First-principles data

With PET-OMAD-S+D3(BJ) (machine-learned potential), we obtain for YIn₄N₅ (I4/m, no. 87) an elastic constant C44 of 107.6 GPa, a Poisson's ratio (Hill average) of 0.257, a longitudinal speed of sound in a polycrystal of 6.203 km/s, a transverse speed of sound in a polycrystal of 3.547 km/s and an elastic Debye temperature of 503.8 K.

Calculations on cinnabar-type HgSe (P3₂21, no. 154) (+1% biaxial strain in the (0001) plane) with PBE+D3(BJ) yield a strain normal to the (0001) plane of -0.835 %.

With PET-OMat-S (machine-learned potential), we obtain for BaPb₂Sb₂ (Cmc2₁, no. 36) a shear modulus (Hill average) of 7.68 GPa and a Young's modulus (Hill average) of 21.07 GPa.

Calculations on PbGeAs₂ (R3m, no. 160) with vdW-DF (remark: doubtful: it includes the strain energy of another functional's geometry) yield an energy of formation of 0.1 eV/atom.

Calculations on ordered Zr₀.₅Ti₀.₅S₂ (I-4m2, no. 119) with DFT-PBE yield a volume of 22 Å³/atom.

Calculations on TaNi2 (I4/mmm) (+2.25% biaxial strain in the (100) plane) with PBE+SOC yield a density of states within about 0.2 eV of the Fermi level of 0.519 states/eV per atom and a mean Fermi velocity of 3.607 10⁵ m/s.

With DFT-PBEsol, we obtain for ordered Ge₀.₄Si₀.₆C (P3m1, no. 156) (-3% biaxial strain in the (0001) plane) a volume of 10 Å³/atom.

With DFT-PBE, we obtain for B2 IrAl (Pm-3m) a volume of 14 Å³/atom.

With r2SCANh, we obtain for ordered YSc₀.₅In₀.₅N₂ (Pmmm, no. 47) a calculated band gap of 1.7 eV.

With AM05, we obtain for simple cubic Bi a volume of 34 Å³/atom. Measurements on Bi (R-3m) find a volume of 35.07 Å³/atom (78 K, diffraction).

With PET-OMat-S (machine-learned potential), we obtain for AgPb (Pm-3m, no. 221) (remark: without LO-TO splitting) a top optical phonon of 71 cm-1.

Calculations on Gd₆Os₇Al₁₆ (Fm-3m, no. 225) with PBE+U yield an energy of formation of -0.5 eV/atom.